r²SCAN predicts that the (103) surface of ZrNi2Si2 (I4/mmm) has a hydrogen adsorption energy calculated with the r²SCAN functional of -0.29 eV.
r²SCAN gives Pr2MgNi2(100) surface (P4/mbm) (treated as non-magnetic) an E_vac − EF of 3.23 eV.
r²SCAN+rVV10 predicts that CdAl2O(BO3)2 (R32) has a highest hole effective mass in any crystal direction of 12.31 mₑ, an energy separation to the next band at the valence band maximum of 0.02 eV, a minimum interband spacing to the next-higher band over near-edge electron states of 2.79 eV and a minimum VB1–VB2 splitting over states near the VBM of 0.00 eV.
As measured, ZnSnF6 (R-3) has a volume of 13.55 Å³/atom (diffraction). PBE0 gives ZnSnF6 (R-3) an atomic volume of 14.5 Å3/atom.
r²SCAN gives the point defect H(i) in CaF2-type NiSi2 a binding energy for single-H insertion of -1.81 eV, a relaxation volume of one H interstitial of 4.2 Å^3 and a net cell magnetic moment change ΔM for one added H atom of 0.00 μ_B.
r²SCAN+rVV10 predicts that the (11-23) surface of Po (Pm-3m) has an E_vac − EF of 4.46 eV.
PET-MAD, on a structure that it relaxed and DFT didn't gives the (101) surface of LaRhCuSn2 (P4/nmm) a hydrogen adatom adsorption energy Ead predicted by an ML potential on its own relaxed structure of -0.30 eV.
PBE predicts that HO–Si–CH2–Si(NH)–NH2 dimers at −1% strain has a destabilization energy from strain and crowding of 1.19 eV per dimer.
r²SCAN, against HSE06's band edges gives the point defect P(S) in Be2SiS4 (I-4) a donor transition level below the conduction band minimum of 2.23 eV, a dopant's acceptor transition level relative to the VBM of 2.08 eV and a min(ET − EV, EC − ET) for the deepest defect level of 1.46 eV.
r²SCAN predicts that Ba2SrPt (P3m1) has an enthalpy of formation of -0.50 eV/atom.
vdW-DF-cx predicts that BaGe2Cl6 (C2/m) has a theoretical density of 3.17 g/cm3 and an energy relative to competing phases of 30 meV atom⁻¹.
RPBE harmonic vibrations predicts that Rh on Ru(0001) at −0.5% strain and 180 °C has a ν(C–O) of atop CO of 2022 cm-1.